Au3 Cu1 Ir4 Ni2 Pt6 (P1, #1), under 6 GPa; HSE06; V/N: 14.2 Å^3/atom
bcc indium metal; optB88-vdW; average DOS within approximately ±0.2 eV of the Fermi level: 0.476 states/eV per atom; mean magnitude of the group velocity on the Fermi surface: 13.85 10⁵ m/s; C$_{11}$: 33.30 GPa; C$_{12}$: 33.04 GPa; C$_{44}$: 8.55 GPa
Ca$_{8}$Pd intermetallic (Fm-3m, #225); mBEEF; calculated band gap E$_{g}$: 0.00 eV
titanium zirconium tantalum selenide TiZrTaSe$_{6}$ (P3m1, #156), under biaxial strain of -3% in the (0001) plane; LDA; average DOS within approximately ±0.2 eV of the Fermi level: 0.405 states/eV per atom
MnNi5Cu6 (Immm), at 3 GPa; r²SCAN; average DOS within approximately ±0.4 eV of the Fermi level: 0.838 states/eV per atom; spin polarization around the Fermi energy: -43.00 %; largest atomic spin magnetic moment: 3.821 μ_B
cubic double perovskite Sr$_{2}$CrNbO$_{6}$, ferromagnetic; HSE06; calculated band gap E$_{g}$: 3.21 eV [measured: Sr2CrNbO6 (Fm-3m): band gap 2.36 eV (diffuse reflectance)]
Ge1 Sc4 Te3 (Pm-3m, #221); MACE-MPA-0 (machine-learned potential); compression modulus: 62 GPa
Cs3RhH6 (Fm-3m); PBEsol; V/N: 18.1 Å^3/atom